DFT results

Task: estimate the DFT (PBEsol) result for ordered W0.5Mo0.5Ge2 [C2/m].
Answer: ΔE_f -0.1 eV atom⁻¹

Q: What does DFT (PBEsol) give for InTiHf3 [Imm2] (+1% strain applied along the [100] axis) (remark: without LO-TO splitting)?
A: The highest optical phonon frequency at Γ is 215 1/cm.

Q: What does rVV10 give for GaInTe3 [Cmc2_1] (+4.5% [100] uniaxial strain, lateral dimensions fixed) (remark: without LO-TO splitting)?
A: The highest optical phonon frequency at Γ is 206 1/cm.

Task: estimate the DFT (r2SCAN) result for InCdLiSe3 [Cm] (+2.4% biaxial strain parallel to (001), zero out-of-plane strain).
Answer: static dielectric constant ε_0 9

Q: What does DFT (r2SCAN) give for Fe2Mn3 [P4/mmm] (remark: doubtful: it relaxed to a cell whose proportions differ from the given one's by over 8%)?
A: The net magnetization is 2.5 μB per atom.

Q: What does MACE-MPA-0 (machine-learned potential) give for TaNb2Co2Mo [Cmmm]?
A: The volume per atom is 15 Å³ per atom.

Q: What does SG4 give for SnAg2F6 [P-31m] (in the Na2SnF6 lattice) (remark: doubtful)?
A: The static dielectric constant ε_0 is 7.

Q: What does PBEsol+U give for SrPbF6 (strontium hexafluoroplumbate(IV)) [R-3m] (remark: without LO-TO splitting)?
A: The highest optical phonon frequency at Γ is 525 1/cm.

Task: estimate the DFT (PBEsol) result for CdBa2O3 [Immm] (remark: without LO-TO splitting).
Answer: highest optical phonon frequency at Γ 371 1/cm

Q: What does DFT (PBEsol) give for NiGaLa2O6 [R-3]?
A: The net magnetization is 0.1 μB per atom.

Q: What does DFT (PBEsol) give for BaSrIn2O6 [Fm-3m]?
A: The B_0 is 113 GPa.

Q: What does DFT (r2SCAN) give for Be3SO2 [Cmc2_1]?
A: The m_e* is 0.75 m0.

Task: estimate the HSE06+D3(BJ) result for Nb3Te2 [I4/mmm] ((001) biaxial strain, ε = +2%) (remark: doubtful).
Answer: strain-induced change in total energy 17.30 meV atom⁻¹

Q: What does optB86b-vdW give for InV4GeN2 [P-6m2]?
A: The density of states within about 0.2 eV of the Fermi energy is 0.842 states/eV per atom.

Q: What does DFT (PBEsol) give for BaPb2Te3 [P-3m1] (on the lattice of BaSn2Te3) (remark: without LO-TO splitting)?
A: The highest optical phonon frequency at Γ is 128 1/cm.

Q: What does DFT (PBEsol) give for TlCdBiCl6 [P312] (remark: doubtful)?
A: The m_e* is 1.05 m0.

Task: estimate the DFT (PBEsol) result for sphalerite-type cadmium(II) selenide.
Answer: calculated VBM–CBM gap 0.4 eV
As measured, CdSe (F-43m) has a band gap of 1.7 eV (zincblende, 300 K).

Task: estimate the DFT (r2SCAN) result for PdLaSb [F-43m] (in the ErPdSb lattice) (remark: without LO-TO splitting).
Answer: highest optical phonon frequency at Γ 180 1/cm

Task: estimate the MACE-MPA-0 (machine-learned potential) result for Pd2Fe4Nb5Ti [I4/mmm].
Answer: ΔE_f -0.2 eV atom⁻¹

Q: What does DFT (r2SCAN) give for YZr4O9 [P1] (at 10 GPa)?
A: The volume per atom is 12 Å³ per atom.

Task: estimate the SCAN0 result for PbSrSeO6 [P312].
Answer: calculated VBM–CBM gap 4.0 eV

Q: What does r²SCAN+D3(BJ)-ATM give for YLi2SbTe4 [P2/m]?
A: The average high-frequency dielectric constant is 11.04 and the directionally averaged long-wavelength refractive index is 3.323.

Task: estimate the DFT (r2SCAN) result for inverse perovskite SnSr3O (+1.6% [001] uniaxial strain, lateral dimensions fixed).
Answer: lowest zone-center optical phonon frequency (negative if imaginary) 80.79 1/cm

Task: estimate the PET-OMat-S (machine-learned potential) result for C49-titanium disilicide.
Answer: volume per atom 14 Å³ per atom
Experimentally, TiSi2 (Fddd) has a volume of 14.14 Å³/atom (diffraction).

Task: estimate the r²SCAN+rVV10 result for Hf2ZrPd3Zn6 [Imm2].
Answer: volume per atom 16 Å³ per atom

Task: estimate the GFN1-xTB (tight binding) result for Sn3Si2Ge [Cm].
Answer: max. Γ phonon freq. (computed cell) 395.0 1/cm and SnGe–SnSi mixing energy (Imm2 endmembers as reference) -57.20 meV atom⁻¹

Q: What does DFT (r2SCAN) give for Ga4HgSb4Te [R3m]?
A: The lowest zone-center optical phonon frequency (negative if imaginary) is 20.95 1/cm.

Q: What does SevenNet-0 (machine-learned potential) give for Al2Co3Hf [P4/mmm]?
A: The B_0 is 176 GPa.

Task: estimate the DFT (PBEsol) result for ZrHfSi [Ima2].
Answer: volume per atom 19 Å³ per atom

Q: What does DFT (PBEsol) give for ScYCS [P-6m2]?
A: The lowest zone-center optical phonon frequency (negative if imaginary) is 82.93 1/cm.

Task: estimate the DFT (PBEsol) result for GaCa2Si [Amm2].
Answer: volume per atom 24 Å³ per atom

Q: What does DFT (PBEsol) give for NaYS2 (sodium yttrium sulfide) [I4_1/amd]?
A: The ΔE_f is -1.9 eV atom⁻¹.